Simulation summary

compound, symmetry, case, functional, remark, result, observed
fluorite-type platinum dialuminide, -, "neutral antisite Al on the Pt sublattice (Al_Pt), periodic cell with 48 atoms", DFT-r2SCAN, -, electronic DOS in a window of about ±0.4 eV centered on the Fermi energy 0.354 states/eV per atom, -
zincblende aluminum nitride(110) slab, -, 6.2 Å thick film, DFT (LDA), -, calculated Eg (direct) 2.669 eV, "AlN (F-43m): smallest direct gap = 5.93 eV (film, spectroscopic ellipsometry)"
Th (thorium), Fm-3m, "(110) surface, 8.8 Å thick film", DFT-r2SCAN, -, electronic DOS in a window of about ±0.2 eV centered on the Fermi energy 1.396 states/eV per atom, -
NbWSe3Te, P3m1, "neutral antisite W on the Se sublattice (W_Se) (site 1 of 3), periodic cell with 24 atoms", rVV10, -, mean outward relaxation of the nearest neighbours around the defect -0.165 Å; maximum host-atom displacement Δr_max 0.166 Å, -
HfMoN2, P-6m2, "substitutional C on the N site (C_N), 1/18 substitution", DFT (LDA), -, electronic DOS in a window of about ±0.4 eV centered on the Fermi energy 0.266 states/eV per atom, -
HfSnS2Se2, -, 2D sheet, PET-OMat-S (machine-learned potential), -, ΔE_mix vs. isostructural 2D HfSSe and 2D SnSSe 27.16 meV/atom, -
TaW, P2/m, -, EAM (force field), -, volume per atom 17 Å³/atom, -
CaCu5-type YNi5, -, "substitutional Sr on the Y site (Sr_Y), 1/6 substitution", MACE-MPA-0 (machine-learned potential), -, energy of substitution 1.8 eV, -
zincblende aluminum phosphide(110) slab, -, 15.5 Å thick film, DFT-PBEsol, -, ionization potential 5.7 eV, -
PtPdSe2S2, P-1, "neutral antisite S on the Se sublattice (S_Se) (next to 2 Pd and 1 Se), pure-element reservoirs, 24-atom supercell", MACE-MPA-0 (machine-learned potential), doubtful: it includes the strain energy of another functional's geometry, defect formation energy 0.0 eV, -
HfNi, -, "(001)-oriented film, about 10 Å thick, with titanium in place of the outermost hafnium", PBE+SOC, -, work function Φ 3.5 eV, -
Ga5As4Sb(11-20) slab, R3m, 8.3 Å thick film, DFT-PBE, -, surface energy 0.5 J m⁻², -
Al4Se3S, P3m1, "substitutional Zn on the Al site (Zn_Al) (site 2 of 4), 1/16 substitution", PBE0, doubtful, total spin magnetic moment of the cell 0.500 μB; largest single-site spin moment (m_max) 0.049 μB, -
InGaSb2, P3m1, "(11-20) surface, 4.5 Å film", HSE03, -, electron affinity 3.6 eV, -
strontiofluorite (strontium fluoride), -, "(110) surface, 4.1 Å thick film", SevenNet-0 (machine-learned potential), -, surface energy 0.5 J m⁻², "SrF2 (fluorite, Fm-3m): surface energy = 0.356 J/m² (controlled cleavage)"
TiTaAl4, Amm2, -, PET-MAD-S 1.6 (machine-learned potential), -, wavenumber of the lowest-lying optical phonon at the Brillouin zone centre (negative if imaginary) 166.8 cm⁻¹, -